Computed values

Q: What does hybrid DFT (HSE06) give for Ba$_{2}$Cu$_{2}$SO$_{3}$ (Fmmm, #69)?
A: The E$_{f}$ is -1.3 eV/atom.

Q: What does DFT (r2SCAN) give for a hydrogen-on-oxygen substitution (5-fold site) in Sr$_{3}$SiO$_{5}$ (P4/ncc, #130) (1 of 20 replaced)?
A: The calculated width of the largest electronic gap close to E$_{F}$ is 3.872 eV and the calculated highest occupied to lowest unoccupied eigenvalue gap is 0.464 eV.

Task: estimate the DFT (LDA) result for a sheet of alpha-SnO (P4/nmm) (3 layers).
Answer: calculated bandgap energy 0.5 eV
Experimentally, SnO (P4/nmm) has an optical gap of 4.2 eV (nanostructure, 1 layer, electron energy-loss onset).

Task: estimate the r2SCAN+SOC result for Mg$_{14}$InGa (P4/mmm, #123) (remark: doubtful).
Answer: N(E) within ~0.4 eV of E$_{F}$ 0.346 states/eV per atom

Q: What does DFT (r2SCAN) give for the (001) surface of BaIr4Ge6 (I-42m) (13.4 Å film)?
A: The N(E) within ~0.2 eV of E$_{F}$ is 0.357 states/eV per atom.

Q: What does DFT (r2SCAN) give for MgCdSSe(010) surface (Cm, #8) (4.2 Å thick film)?
A: The surface formation energy is 0.4 J/m^2.

Q: What does DFT (r2SCAN) give for a lead-on-indium substitution (6-fold site) in InSe (Pmmn, #59) (1 of 12 replaced)?
A: The cell parameter a is 4.143 angstrom, the lattice parameter b is 14.99 angstrom, the lattice parameter c is 5.511 angstrom, the avg. dopant–NN distance (6 neighbors) is 3.142 angstrom and the change in average atomic volume is 1.688 %.

Q: What does TM give for CdSn5Se6 (C2/m) (remark: doubtful: it includes the strain energy of another functional's geometry)?
A: The E$_{f}$ is -0.4 eV/atom.

Task: estimate the DFT-PBEsol result for Zr$_{2}$TiIr$_{2}$In$_{3}$(010) surface (Amm2, #38) (6.4 Å thick film).
Answer: surface formation energy 2.0 J/m^2

Task: estimate the hybrid DFT (HSE06) result for LiCaCoH$_{6}$(110) surface (F$\bar{4}$3m, #216) (7.1 Å thick film).
Answer: electron affinity χ 2.3 eV

Q: What does hybrid DFT (HSE06) give for a lead-on-indium substitution in CaYAgIn (F$\bar{4}$3m, #216) (1 of 8 replaced)?
A: The N(E) within ~0.4 eV of E$_{F}$ is 0.388 states/eV per atom.

Q: What does DFT (r2SCAN) give for the (101) surface of Ta2NbAl2 (P4/mbm) (12.4 Å film)?
A: The calculated bandgap energy is 0.0 eV.

Q: What does DFT-PBEsol give for the (11-20) surface of Cs3RbNa2As2 (P3m1) (13.5 Å film)?
A: The E$_{vac}$ − E$_{VBM}$ is 2.5 eV.

Q: What does PET-OMat-S (machine-learned potential) give for YRhZn$_{4}$ (F$\bar{4}$3m, #216)?
A: The bulk elastic modulus is 107 GPa.

Task: estimate the hybrid DFT (HSE06) result for the (100) surface of Ru2CoNiAl4 (I4/mmm) (10.4 Å film).
Answer: N(E) within ~0.2 eV of E$_{F}$ 0.356 states/eV per atom

Q: What does HSEsol+SOC give for BaCaAu$_{2}$As$_{2}$(11$\bar{2}$0) surface (P$\bar{3}$m1, #164) (8.9 Å thick film)?
A: The electron affinity χ is 3.2 eV.